Simulation summary

Crystal; Symmetry; System; Functional; Remark; Result; experimental value
CsRbPb₂I₆; #123; under 1.5 GPa pressure; GGA-PBEsol; -; volume 46 Å³ per atom; -
BSb; #194; -; LDA; -; volume 22 Å³ per atom; -
TiPt₃SSe₇; #6; under 4 GPa pressure; r²SCAN; doubtful; density of states within about 0.4 eV of the Fermi level 0.211 states/eV per atom; -
HgCd₃S₂Se₂; #156; -; HSE; -; theoretical smallest direct gap 1.234 eV; -
BAlAsSb; #156; under 4 GPa pressure; r²SCAN; -; theoretical band gap 0.0 eV; -
SiGe; #187; biaxial ε∥ = +1.6%, (0001) plane; GFN1-xTB (tight binding); -; "energy relative to the unstrained cell 5.751 meV/atom; mean in-plane stress, positive in tension 2.420 GPa"; -
In₂GaAs₃; #119; cell parameters taken from In₂GaP₃; GGA-PBE; -; "mean distance to the nearest neighbour 2.493 Å; mean distance from the As site to its 4 nearest neighbours 2.517 Å"; -
TaVO₄; #10; -; GGA-PBE; not the ground state; largest spin moment on one atom 1.424 μB; -
SrMgGe; #216; -; GGA-PBE; doubtful; hole mass (harmonic mean over directions) 1.919 m_e; -
SnSi₇; #8; -; GFN1-xTB (tight binding); -; volume 23 Å³ per atom; -
rutile RuO₂; -; -; r²SCAN; -; density of states within about 0.2 eV of the Fermi level 0.489 states/eV per atom; -
Ti₄W₃IrSi₈; #6; under uniaxial strain of +1% in the [010] direction; r²SCAN; -; volume 14 Å³ per atom; -
BaSi₂; #191; -; PBE+D3; -; formation energy -0.3 eV per atom; BaSi2 (Pnma): formation enthalpy -36.6 kcal/mol (298 K)
GeSi₅N₈; #82; -; GGA-PBE; -; formation energy -0.8 eV per atom; -
Ag; Fm-3m; -; SevenNet-0 (machine-learned potential); -; bulk modulus 91 GPa; bulk modulus 103.6 GPa
BePbSSe; #160; -; GGA-PBE; doubtful: it relaxed to a cell whose proportions differ from the given one's by over 8%; hole mass (harmonic mean over directions) 0.396 m_e; -
VC; P-6m2; -; GGA-PBE; -; "density of states within about 0.2 eV of the Fermi level 0.603 states/eV per atom; mean Fermi velocity 2.938 10⁵ m/s; spin polarisation near the Fermi level -6.13 %; largest spin moment on one atom 0.509 μB"; -
CsCl-type LaCd; #221; -; GGA-PBEsol; -; theoretical band gap 0.0 eV; -
Mo₂SSe₃; -; two-dimensional (2D) nanosheet; HSE06@PBE; -; theoretical smallest direct gap 2.113 eV; -
Ba₃CrAs₃; #64; -; GGA-PBE; -; theoretical gap between filled and empty bands at the mesh's k-points, which can be wider than the band gap (0 if under 0.1 eV) 0.00 eV; -
InGa₂Sb₃; #119; biaxial ε∥ = -1.2%, (100) plane; PET-OMAD-S+D3(BJ) (machine-learned potential); -; volume 29 Å³ per atom; -
Al₂S₃; #9; -; GGA-PBEsol; -; hole mass (harmonic mean over directions) 1.399 m_e; -
AuB₃P₃; #6; -; GFN1-xTB (tight binding); -; theoretical band gap 0.0 eV; -
SrAl₄; #139; biaxial ε∥ = -0.8%, (100) plane; r²SCAN; -; lowest optical phonon at the zone centre (negative if imaginary) 59.32 cm⁻¹; -
ZrSi₃C₂Ge₂; #160; under 2.5 GPa pressure; GGA-PBEsol; -; change in volume -1.917 %; -
tetragonal ZrOS; #129; biaxial ε∥ = -3.6%, (110) plane; MACE-MPA-0 (machine-learned potential); -; "energy relative to the unstrained cell 39.59 meV/atom; mean in-plane stress, positive in tension -13.34 GPa"; -
Li₂MnF₆; #136; -; RPBE; doubtful; electron effective mass 3.50 electron masses; -
Ba₃SrTa₂O₉; #164; biaxial ε∥ = -4.5%, (0001) plane; MACE-MPA-0 (machine-learned potential); -; volume 15 Å³ per atom; unstrained Ba3SrTa2O9 (P63/mmc): volume 16.34 Å³/atom (diffraction)
1T-PdTe₂; -; -; rVV10; -; "density of states within about 0.2 eV of the Fermi level 0.518 states/eV per atom; mean Fermi velocity 6.163 10⁵ m/s"; -
SrSnO₃; #148; -3% uniaxial deformation along [0001], cell otherwise fixed; GGA-PBE; -; theoretical band gap 3.0 eV; unstrained SrSnO3 (Pnma): band gap 4.0 eV (approximate value)
TaSTe; P-6m2; -; LDA; -; density of states within about 0.2 eV of the Fermi level 1.100 states/eV per atom; -
AlTa₃Co₈; #156; -; MACE-MPA-0 (machine-learned potential); -; elastic constant C44 43.15 GPa; -